Calculated properties

DFT-PBEsol run on MgLaZnIn2 (I-4m2) finished: elastic constant C33 = 95.41 GPa, elastic constant C44 = 38.67 GPa, Drude plasma energy (mean over directions) = 3.599 eV, Drude plasma energy (in the basal plane) = 3.947 eV, Drude plasma energy (along c) = 2.773 eV, resistivity times mean free path, ρλ (mean over directions) = 25.65 10⁻¹⁶ Ω m²
DFT-PBEsol run on Sn2Co2ZrLa (P-3m1, #164) finished: elastic constant C33 = 128.5 GPa, elastic constant C44 = 61.98 GPa, Poisson's ratio (Hill average) = 0.260, longitudinal speed of sound in a polycrystal = 4.715 km/s, transverse speed of sound in a polycrystal = 2.687 km/s, elastic Debye temperature = 325.1 K
DFT-PBEsol run on Au3Hf2 (P4/nmm, #129) finished: elastic constant C33 = 277.8 GPa, elastic constant C44 = 80.31 GPa, Poisson's ratio (Hill average) = 0.333
PBE0 run on AlNaAsH (P63mc, #186) finished: elastic constant C33 = 43.99 GPa, elastic constant C44 = 19.58 GPa, Poisson's ratio (Hill average) = 0.222, longitudinal speed of sound in a polycrystal = 5.121 km/s, transverse speed of sound in a polycrystal = 3.061 km/s, elastic Debye temperature = 379.8 K
HISS run on SnMnNa2Cl6 (R3, #146) finished: elastic constant C33 = 40.40 GPa, elastic constant C44 = 13.59 GPa, largest spin moment on one atom = 4.651 μB, Poisson's ratio (Hill average) = 0.334, longitudinal speed of sound in a polycrystal = 3.976 km/s, transverse speed of sound in a polycrystal = 1.985 km/s
DFT-r2SCAN run on Al2SrTe4 (I422, #97) finished: elastic constant C33 = 73.19 GPa, elastic constant C44 = 19.42 GPa, Poisson's ratio (Hill average) = 0.247, longitudinal speed of sound in a polycrystal = 3.254 km/s, transverse speed of sound in a polycrystal = 1.885 km/s, elastic Debye temperature = 192.5 K
DFT-PBEsol run on CuPt4 (I4/mmm, #139) finished: elastic constant C33 = 306.1 GPa, elastic constant C44 = 84.15 GPa, Poisson's ratio (Hill average) = 0.381, longitudinal speed of sound in a polycrystal = 4.242 km/s, transverse speed of sound in a polycrystal = 1.863 km/s, elastic Debye temperature = 257.8 K
DFT-HSE06 run on Rh3Nb2Mg (P4/mmm, #123) finished: elastic constant C33 = 260.8 GPa, elastic constant C44 = 84.22 GPa, Poisson's ratio (Hill average) = 0.365
DFT-PBEsol run on WSi5C6 (P3m1, #156) finished: elastic constant C33 = 519.8 GPa, elastic constant C44 = 116.1 GPa, Poisson's ratio (Hill average) = 0.225, longitudinal speed of sound in a polycrystal = 9.196 km/s, transverse speed of sound in a polycrystal = 5.481 km/s, elastic Debye temperature = 818.9 K
DFT-PBEsol run on Sr2PBr (I41/amd, #141) finished: elastic constant C33 = 49.04 GPa, elastic constant C44 = 16.80 GPa, highest zone-centre vibration of the computed cell = 256.1 cm⁻¹, Poisson's ratio (Hill average) = 0.231, longitudinal speed of sound in a polycrystal = 4.049 km/s, transverse speed of sound in a polycrystal = 2.396 km/s
DFT-PBEsol run on Sc3HfGa2C2 (P3m1) finished: elastic constant C33 = 203.2 GPa, elastic constant C44 = 58.82 GPa, Poisson's ratio (Hill average) = 0.233, longitudinal speed of sound in a polycrystal = 5.758 km/s, transverse speed of sound in a polycrystal = 3.399 km/s, elastic Debye temperature = 440.4 K
DFT-PBEsol run on K2H6GeO6 (R-3) finished: elastic constant C33 = 61.34 GPa, elastic constant C44 = 27.99 GPa, Poisson's ratio (Hill average) = 0.331, longitudinal speed of sound in a polycrystal = 4.618 km/s, transverse speed of sound in a polycrystal = 2.322 km/s, elastic Debye temperature = 366.6 K
DFT-PBEsol run on Ba2OTe (P4/nmm, #129) finished: elastic constant C33 = 75.61 GPa, elastic constant C44 = 10.38 GPa, Poisson's ratio (Hill average) = 0.314, longitudinal speed of sound in a polycrystal = 3.316 km/s, transverse speed of sound in a polycrystal = 1.728 km/s, elastic Debye temperature = 183.4 K [measured: Debye temperature = 158 K (calorimetric, T^3 term of heat capacity)]
HSE06+D3(BJ) run on PtSnZrS6 (P3m1, #156) finished: elastic constant C33 = 44.86 GPa, elastic constant C44 = 18.91 GPa, Poisson's ratio (Hill average) = 0.223
N12 run on KTl2TaSe4 (I-42m) finished: elastic constant C33 = 27.88 GPa, elastic constant C44 = 3.72 GPa, Poisson's ratio (Hill average) = 0.323
HISS run on LaCaNaCl6 (P3, #143) finished: elastic constant C33 = 61.99 GPa, elastic constant C44 = 24.30 GPa, Poisson's ratio (Hill average) = 0.302, longitudinal speed of sound in a polycrystal = 4.568 km/s, transverse speed of sound in a polycrystal = 2.434 km/s, elastic Debye temperature = 282.1 K